Simulation summary

compound  symmetry  system  method  calculated lowest direct bandgap [eV]  experiment
GaI<sub>3</sub>O<sub>9</sub>  P6<sub>3</sub>, #173  -  HSE06@PBE  4.728  optical gap = 3.94 eV (at an unstated temperature, by optical measurement)
ordered SnS<sub>1.25</sub>Se<sub>0.75</sub>  Pm, #6  Pm order with 46% unlike pairs  r²SCAN+D3(BJ)  1.187  SnS1.25Se0.75 (alloy, P-3m1): optical gap = 1.71 eV (300 K, piezoreflectance)
LaGeAlTiO<sub>6</sub>  F-43m, #216  -  LDA  2.672  -
In<sub>2</sub>Al<sub>2</sub>BAs<sub>5</sub>  Cm, #8  -2% biaxial strain in the (001) plane  HSE06@PBE  1.092  -
Bi<sub>4</sub>O<sub>3</sub>Se<sub>3</sub>  -  2D sheet  PBE  0.948  -
SnCSi2O8  C2  +1.5% biaxial strain in the (010) plane  PBE  2.909  -
ordered Cd<sub>0.75</sub>Zn<sub>0.25</sub>Te<sub>0.5</sub>Se<sub>0.5</sub>  Pm, #6  -  HSE06@PBE  1.168  -
GaB<sub>5</sub>N<sub>6</sub>  P-62m, #189  -  rev-vdW-DF2  3.822  -
BaCdF4  R-3m  -  GW (G0W0@PBE)  7.083  -
KScSn<sub>2</sub>O<sub>6</sub>  Pmm2, #25  -  PBE+U  1.685  -
AlIn<sub>2</sub>Ga<sub>3</sub>As<sub>6</sub>  Cm, #8  -  HSE06@PBE  0.789  -
rhombohedral Bi<sub>2</sub>Se<sub>3</sub>  -  +2% biaxial strain in the (0001) plane  HSE06  0.449  unstrained Bi2Se3 (tetradymite type, R-3m): band gap = 0.28 eV